First-principles data

With GGA-PBE, we obtain for InPS4 in No. 82 a static relative permittivity of 9.0. Calculations on SiO2 in P3121 (+3.6% biaxial strain in the (0001) plane, other dimensions held) with DFT-LDA yield a static relative permittivity of 4.6. As measured, unstrained SiO2 (quartz, P3121) has a static permittivity of 4.68 (single crystal). Calculations on Al2PAs in No. 156 (-0.75% equibiaxial strain in (0001)) with GGA-PBEsol yield a static relative permittivity of 10.9. Calculations on Pb2TiSiO6 in No. 225 with GGA-PBEsol yield a static relative permittivity of 130.2. With GGA-PBEsol, we obtain for Al3PAs2 in No. 156 (-0.5% equibiaxial strain in (0001)) a static relative permittivity of 11.1. With r²SCAN, we obtain for AgBF4 in No. 63 a static relative permittivity of 5.2. Calculations on 1T-SnS2 (-2.4% axial strain in the [1-100] direction) with PBE+D3(BJ) yield a static relative permittivity of 15.0. Measurements on unstrained SnS2 (P-3m1) find a static permittivity of 17.8 (in the basal plane). With r2SCAN+D4, we obtain for rock-salt AgCl in Fm-3m (+3% uniaxial strain along [001], other dimensions held) a static relative permittivity of 12.1. In the lab, unstrained AgCl (Fm-3m) shows a static permittivity of 11.15 (298 K). With PBE+D3(BJ), we obtain for α-MgCl2 in R-3m (+3% biaxial strain in the (0001) plane) a static relative permittivity of 5.8. With GGA-PBE, we obtain for wurtzite CdS (-2.4% equibiaxial strain in (0001)) (remark: doubtful) a static relative permittivity of 9.7. As measured, unstrained CdS (P63mc) has a static permittivity of 9.3. With r²SCAN, we obtain for LiGaMo2O8 in No. 2 (under biaxial strain of -3.6% in the (010) plane, other dimensions fixed) a static relative permittivity of 9.7. With GGA-PBEsol, we obtain for HfSiO4 in No. 65 (shear strain of +1.5% between the [010] and [100] directions) a static relative permittivity of 21.8. In the lab, unstrained HfSiO4 (amorphous) shows a static permittivity of 15. Calculations on Mg3Zn2CdS3Se3 in No. 157 (+2.4% axial strain along [0001] at fixed cross-section) with GGA-PBEsol yield a static relative permittivity of 8.7. With GGA-PBEsol, we obtain for SnGe2Si3N8 in C2 a static relative permittivity of 11.8. Calculations on AlBN2 in No. 115 (-2.4% equibiaxial strain in (001)) with DFT-LDA yield a static relative permittivity of 9.4. With GGA-PBEsol, we obtain for Na3Y3Se5S in No. 8 (under 4 GPa pressure) a static relative permittivity of 12.9. With r²SCAN, we obtain for Al5P4As in I-4 a static relative permittivity of 9.6. With DFT-LDA, we obtain for AlN in No. 194 a static relative permittivity of 17.8. As measured, AlN (P63mc) has a static permittivity of 9. With GGA-PBE, we obtain for sellaite (MgF2) a static relative permittivity of 5.5. When MgF2 (P42/mnm) is measured, the static permittivity is 5.1. With GGA-PBEsol, we obtain for Zn2SSe in No. 156 a static relative permittivity of 9.7. With RPBE, we obtain for 3C-SiC (+3% equibiaxial strain in (111)) a static relative permittivity of 10.7. Experimentally, unstrained SiC (3C, F-43m) has a static permittivity of 9.7 (298 K). With GGA-PBE, we obtain for hexagonal LiI (+2.4% equibiaxial strain in (0001)) a static relative permittivity of 5.4. Experiment gives unstrained LiI (Fm-3m) a static permittivity of 16.85. Calculations on Se in No. 152 (under biaxial strain of +4.5% in the (0001) plane, other dimensions fixed) with PBE+D3(BJ) (remark: doubtful) yield a static relative permittivity of 17.1. In experiments on unstrained Se (trigonal, P3121), the static permittivity is 8.5. Calculations on HfZrS4 in No. 164 (under 4 GPa pressure) with PBE+D3(BJ) (remark: doubtful) yield a static relative permittivity of 33.8. With GGA-PBE, we obtain for BC2N in No. 17 (under biaxial strain of -2.4% in the (010) plane, other dimensions fixed) a static relative permittivity of 6.6. Calculations on Ba2TiSnO6 in No. 225 (+1.2% equibiaxial strain in (001)) with GGA-PBEsol yield a static relative permittivity of 36.2. Calculations on tetragonal ZrO2 (-2% axial strain in the [110] direction) with GGA-PBEsol yield a static relative permittivity of 43.5. In the lab, unstrained ZrO2 (tetragonal, P42/nmc) shows a static permittivity of 26 (ceramic, 298 K, at 100 kHz). With GGA-PBE, we obtain for wurtzite CdTe in P63mc (-1% biaxial strain in the (0001) plane) (remark: doubtful) a static relative permittivity of 12.2. As measured, unstrained CdTe (zincblende, F-43m) has a static permittivity of 10.2 (300 K). With GGA-PBEsol, we obtain for normal spinel MgGa2O4 (under biaxial strain of -3% in the (001) plane, other dimensions fixed) a static relative permittivity of 9.1. In experiments on unstrained MgGa2O4 (spinel, Fd-3m), the static permittivity is 9.3 (maximum value among ceramics). With GGA-PBE, we obtain for Sc3InN4 in No. 12 (+2.25% equibiaxial strain in (001)) a static relative permittivity of 64.0. Calculations on anti-CdCl2-type Cs2O in No. 166 (+2.4% equibiaxial strain in (0001)) with r2SCAN+D3(BJ) yield a static relative permittivity of 11.2. Calculations on Cd2ZnS3 in No. 44 (under 1.5 GPa pressure) with r2SCAN+D4 yield a static relative permittivity of 8.6.